According to r2SCANh, Cs₂NaBiCl₆ (space group Fm3̄m) (at the r2SCAN+rVV10 geometry) has a calculated smallest direct band-gap energy E_g,dir of 4.97 eV.

At the OFR2 level, rock-salt NaBr (space group Fm-3m) (remark: without LO-TO splitting) shows a maximum zone-center phonon frequency (no LO-TO splitting) of 147 cm-1. As measured, NaBr (Fm-3m) has a highest zone-centre phonon of 135 cm⁻¹ (film, far-infrared transmission).

At the vdW-DF3-opt2 level, gamma-Ni₂SiO₄ (remark: in its own antiferromagnetic order) shows a magnetization M of 0.00 μB per atom.

At the r2SCAN0 level, β-CdTeO3 (space group Pnma) shows a lattice parameter a of 7.477 angstrom, a b of 14.491 angstrom and a unit-cell edge length c of 11.019 angstrom. As measured, it has a = 7.458, b = 14.522, c = 11.046 Å (293 K, diffraction, on the paper's own axes).

At the DFT-r2SCAN level, MnWO4 (space group P2/c) shows a bulk modulus B_0 of 139 GPa. Experimentally, MnWO4 (P2/c) has a bulk modulus of 131 GPa (single crystal, high-pressure single-crystal diffraction of Macavei and Schulz).

According to revPBE+D3, B33 ZrNi has a longitudinal elastic wave velocity of 5.08 km/s, a v_T of 2.20 km/s and a θ_D of 286 K. Measurements on it find a Debye temperature of 270 K (CrB type).

At the r2SCAN0 level, EuRu4Sb12 (space group Im-3) shows a θ_D of 325 K. Measurements on it find a Debye temperature of 262 K (filled skutterudite, single crystal, calorimetric, with separate Einstein mode).

At the B3LYP level, ZrS3 (space group P21/m) (remark: it relaxed far from the starting structure) shows an atomic volume of 33.0 Å^3/atom.

According to rVV10, InI (space group Cmcm) has a lattice parameter a of 4.828 angstrom, a b of 12.949 angstrom and a unit-cell edge length c of 4.909 angstrom. As measured, InI (Cmcm) has a = 4.75, b = 12.76, c = 4.91 Å (diffraction, on the paper's own axes).

At the DFT-r2SCAN level, NaCrSi2O6 (space group C2/c) shows a spin contribution to the Cr magnetic moment of 2.40 μ_B. In experiments on NaCrSi2O6 (C2/c), the ordered moment is 2.3 μB (for Cr).

According to BEEF-vdW, with its ensemble's spread, tetragonal BaMoO₄ has an enthalpy of formation of -2.64 eV/atom. When it is measured, the formation enthalpy is -370 kcal/mol, or -2.67 eV/atom (298 K).

At the PBEsol, Reuss's bound, as under hydrostatic pressure level, CdI2-type CoBr₂ shows a bulk modulus B_0 of 8 GPa. As measured, CoBr2 (P-3m1) has a bulk modulus of 24.9 GPa.

At the r2SCAN+rVV10 level, bowieite (Rh₂S₃) shows a lattice parameter a of 8.485 angstrom, a b of 5.988 angstrom and a unit-cell edge length c of 6.143 angstrom. Measurements on it find a = 8.462, b = 5.985, c = 6.138 Å (diffraction, on the paper's own axes).

According to r2SCAN+rVV10, rock-salt PbTe (space group Fm-3m) has a lattice parameter a of 6.492 angstrom. In the lab, PbTe (Fm-3m) shows a = 6.461 Å (single crystal, undoped).

According to vdW-DF3-opt2, willemite-type Zn₂GeO₄ has an atomic volume of 13.5 Å^3/atom. As measured, Zn2GeO4 (R-3) has a volume of 13.41 Å³/atom (diffraction).

At the r2SCAN+D3 level, orthorhombic Cu₂CdGeS₄ shows an enthalpy of formation of -0.51 eV/atom.

According to rVV10, Nb4AlC3 (space group P63/mmc) has an enthalpy of formation of -0.51 eV/atom.

At the SCAN level, CsTi₃Bi₅ (space group P6/mmm) shows a lattice parameter a of 5.762 angstrom and a unit-cell edge length c of 9.690 angstrom.

According to optB86b-vdW, Cr₂O₃ (space group R3̄c) has a C33 of 336 GPa, a C44 of 147 GPa and a C66 of 87.3 GPa. In experiments on it, the C33 is 362 GPa (eskolaite, 298 K) and the C44 is 159 GPa (single crystal).

At the RPBE level, orthorhombic CaGeO₃ perovskite shows a bulk modulus B_0 of 151 GPa. When CaGeO3 (Pnma) is measured, the bulk modulus is 194 GPa (orthorhombic perovskite, single crystal, high-pressure single-crystal X-ray diffraction).

According to DFT-HSE06, Bi₂O₂Se (space group I4/mmm) (remark: of the electrons alone, at long wavelengths) has a refractive index of 3.22 and a refractive index anisotropy (Δn) of 0.385.

According to DFT-r2SCAN, V4O7 (space group P-1) has an enthalpy of formation of -2.69 eV/atom. Experimentally, it has a formation enthalpy of -635 kcal/mol (298 K).

At the RPBE level, Cs2W3O9(TeO3) (space group P63) (remark: it relaxed far from the starting structure) shows a static ε_r of 21.5.

At the BLYP level, C15 HfCo₂ shows an enthalpy of formation of -0.35 eV/atom. Experiment gives it a formation enthalpy of -118.2 kJ/mol (298 K, direct synthesis calorimetry).